Calculated properties

We ran PBEsol on super-Cmcm InSb (+2.4% [001] uniaxial strain, lateral dimensions fixed) (remark: without LO-TO splitting) and found that its highest Γ-point phonon frequency is 135 cm^-1. As measured, unstrained InSb (zinc blende, F-43m) has a highest zone-centre phonon of 180 cm⁻¹ (Raman spectroscopy).
We ran PBEsol on L10 NiFe (+1% isotropic strain within the (110) plane) (remark: without LO-TO splitting) and found that its highest Γ-point phonon frequency is 294 cm^-1.
We ran r2SCAN on V$_5$Ge (space group Cmmm, no. 65) (lattice fixed to that of V$_5$Sn) (remark: without LO-TO splitting) and found that its highest Γ-point phonon frequency is 279 cm^-1.
We ran PBEsol on Zn$_2$Pb$_2$Bi$_3$As (space group C2, no. 5) (remark: without LO-TO splitting) and found that its highest Γ-point phonon frequency is 235 cm^-1.
When laitakarite (Bi$_4$Se$_3$) (+3% isotropic strain within the (0001) plane) is calculated with rVV10 (remark: without LO-TO splitting), the highest Γ-point phonon frequency is 143 cm^-1.
When ordered Ba$_{0.5}$Ca$_{0.5}$O (space group P6$_3$/mmc, no. 194) is calculated with r2SCAN+D3(BJ)-ATM (remark: without LO-TO splitting), the highest Γ-point phonon frequency is 503 cm^-1.
When CsLiMgS$_2$ (space group C2/m, no. 12) is calculated with r2SCAN (remark: without LO-TO splitting), the highest Γ-point phonon frequency is 419 cm^-1.
We ran SOGGA on delafossite CuInO$_2$ ([0001], [1$\bar{1}$00] shear strain component = +3.6%) (remark: without LO-TO splitting) and found that its highest Γ-point phonon frequency is 657 cm^-1. Measurements on unstrained CuInO2 (3-layer polytype, R-3m) find a highest zone-centre phonon of 678 cm⁻¹ (powder, Raman).
We ran r2SCAN on Sn$_3$Ge$_8$Pb (space group P3m1, no. 156) (remark: without LO-TO splitting) and found that its highest Γ-point phonon frequency is 265 cm^-1.
When VAgAl2 (space group P4/mmm) is calculated with HSE06 (remark: without LO-TO splitting), the highest Γ-point phonon frequency is 345 cm^-1.
When ZnAu$_3$ (space group Pm$\bar{3}$m, no. 221) is calculated with PBEsol (remark: without LO-TO splitting), the highest Γ-point phonon frequency is 153 cm^-1.
We ran r2SCAN on PbTe (space group P6$_3$/mmc, no. 194) (+1.2% isotropic strain within the (11$\bar{2}$0) plane) (remark: without LO-TO splitting) and found that its highest Γ-point phonon frequency is 106 cm^-1. Measurements on unstrained PbTe (rock salt, Fm-3m) find a highest zone-centre phonon of 18 cm⁻¹ (5 K, optical spectroscopy).
When ordered Si$_{0.5}$Ge$_{0.125}$Sn$_{0.375}$ (space group R3m, no. 160) ((0001) in-plane biaxial strain of +2%, no out-of-plane cell relaxation) is calculated with r2SCAN (remark: without LO-TO splitting), the highest Γ-point phonon frequency is 449 cm^-1.
When C40 VSi2 (space group P6222) (-1% biaxial strain in the (11-20) plane) is calculated with HSE06 (remark: without LO-TO splitting), the highest Γ-point phonon frequency is 467 cm^-1.
When In$_8$P$_4$As$_3$Sb (space group P3m1, no. 156) is calculated with r2SCAN (remark: without LO-TO splitting), the highest Γ-point phonon frequency is 326 cm^-1.
When kesterite Ag$_2$ZnSiSe$_4$ is calculated with PBEsol (remark: without LO-TO splitting), the highest Γ-point phonon frequency is 385 cm^-1.
When tetragonal double perovskite Sr2CdWO6 (6 GPa) is calculated with PBEsol (remark: without LO-TO splitting), the highest Γ-point phonon frequency is 853 cm^-1. Experiment gives Sr2CdWO6 (P21/c) at ambient pressure a highest zone-centre phonon of 824 cm⁻¹ (powder, Raman).
We ran r2SCAN on LaMo2Ge2C (space group P4/mmm) (remark: without LO-TO splitting) and found that its highest Γ-point phonon frequency is 484 cm^-1.
When ZnB2GeO6 (space group #148) is calculated with B3LYP (remark: without LO-TO splitting), the highest Γ-point phonon frequency is 1241 cm^-1.
We ran PBEsol on Pd4AuCuSn2 (space group Amm2) (remark: without LO-TO splitting) and found that its highest Γ-point phonon frequency is 195 cm^-1.
We ran LDA on Cd$_2$HgSTe$_2$ (space group I$\bar{4}$m2, no. 119) (remark: without LO-TO splitting) and found that its highest Γ-point phonon frequency is 258 cm^-1.
When FeRuRhGe (space group F$\bar{4}$3m, no. 216) is calculated with HSE06 (remark: without LO-TO splitting), the highest Γ-point phonon frequency is 241 cm^-1.
When Hf$_4$SnPbAs$_6$ (space group I$\bar{4}$2m, no. 121) (lattice fixed to that of Hf$_4$PbGeAs$_6$) is calculated with PET-OMat-S (machine-learned potential) (remark: without LO-TO splitting), the highest Γ-point phonon frequency is 247 cm^-1.
We ran PET-OMAD-S (machine-learned potential) on CdSn4SeTe4 (space group I4mm) (remark: without LO-TO splitting) and found that its highest Γ-point phonon frequency is 123 cm^-1.
When Cd$_4$Zn$_3$S$_6$Se (space group R3m, no. 160) (under 3 GPa pressure) is calculated with r2SCAN (remark: without LO-TO splitting), the highest Γ-point phonon frequency is 353 cm^-1.
When RbCrSe$_2$ (space group R3m, no. 160) is calculated with r2SCAN (remark: without LO-TO splitting), the highest Γ-point phonon frequency is 268 cm^-1.
When MgZr$_4$Ag (space group P4/mmm, no. 123) is calculated with SevenNet-l3i5 (machine-learned potential) (remark: without LO-TO splitting), the highest Γ-point phonon frequency is 237 cm^-1.
When WC-type ZrSe is calculated with r2SCAN (remark: without LO-TO splitting), the highest Γ-point phonon frequency is 235 cm^-1.
We ran PBEsol on NbIrCu$_4$ (space group F$\bar{4}$3m, no. 216) (remark: without LO-TO splitting) and found that its highest Γ-point phonon frequency is 399 cm^-1.
We ran HSE06 on Sc$_2$AgAl (space group P4/mmm, no. 123) (lattice fixed to that of Sc$_2$CuAl) (remark: without LO-TO splitting) and found that its highest Γ-point phonon frequency is 307 cm^-1.
When WTi$_2$MoC$_4$ (space group R3m, no. 160) is calculated with MACE-MPA-0 (machine-learned potential) (remark: without LO-TO splitting), the highest Γ-point phonon frequency is 677 cm^-1.
We ran HSE06 on Zr2GaSb3 (space group P-4m2) (remark: without LO-TO splitting) and found that its highest Γ-point phonon frequency is 205 cm^-1.